Calculated properties

With EV93, we obtain for MoF5 in C2/m a largest spin moment on one atom of 0.869 μB. Calculations on MgMnMo2O8 in P2 (+1% biaxial strain in the (010) plane, other dimensions held) with mTASK yield a largest spin moment on one atom of 4.633 μB. With PBEsol, we obtain for a 2D slab of NpSO5 a largest spin moment on one atom of 0.766 μB. With r2SCAN, we obtain for MoBO4 in I-4 a largest spin moment on one atom of 0.817 μB and a median energy of the optical transitions of 6.644 eV. Calculations on CrFI2 in Immm with TM yield a largest spin moment on one atom of 2.919 μB. Calculations on M-type GdTaO4 with HSE06 yield a largest spin moment on one atom of 6.843 μB. With HSE06, we obtain for Ag2CoSnS4 in I-4 (+1% biaxial strain in the (001) plane) a largest spin moment on one atom of 2.579 μB, an energy relative to the unstrained cell of 0.724 meV/atom and a mean in-plane stress, positive in tension of 0.500 GPa. Calculations on LiCrS2 in C2/m (at 1.5 GPa) with AM05 yield a largest spin moment on one atom of 2.637 μB. Measurements on LiCrS2 (P-3m1) at ambient pressure find an ordered moment of 2.26 μB (powder, for Cr, neutron diffraction). Calculations on HgMnBr6 in C2/m with B3PW91 yield a largest spin moment on one atom of 3.485 μB. Calculations on CsVCl3 in P6_3/mmc (+1.5% biaxial strain in the (0001) plane) with vdW-DF2 (remark: doubtful: the run may have ended in a false, metastable or unconverged electronic or spin state) yield a largest spin moment on one atom of 2.110 μB. Measurements on unstrained CsVCl3 (P63/mmc) find an ordered moment of 1.97 μB (for V, neutron diffraction). Calculations on honeycomb layered Na3SbCo2O6 (spins parallel) with AM05 yield a largest spin moment on one atom of 2.495 μB. When Na3SbCo2O6 (C2/m) is measured, the ordered moment is 1.79 μB (for Co, 1.5 K, neutron powder diffraction). Calculations on FePtNi2Si5 in Imm2 with PBEsol (remark: doubtful) yield a largest spin moment on one atom of 0.231 μB. With LDA, we obtain for TiNiPb in F-43m (on the lattice of TiPtPb) a largest spin moment on one atom of 0.000 μB, a Poisson's ratio (Hill average) of 0.241, a longitudinal speed of sound in a polycrystal of 3.652 km/s, a transverse speed of sound in a polycrystal of 2.133 km/s and an elastic Debye temperature of 259.0 K. Calculations on CsTiSe2 in C2/c (-2% biaxial strain in the (100) plane) with WC yield a largest spin moment on one atom of 1.036 μB. With HSE06, we obtain for MgCu2ZnO4 in Pmm2 (on the lattice of MgSn2ZnO4) a largest spin moment on one atom of 0.714 μB. Calculations on BaPrAlO4 in Fmm2 with HSE06 yield a largest spin moment on one atom of 1.896 μB.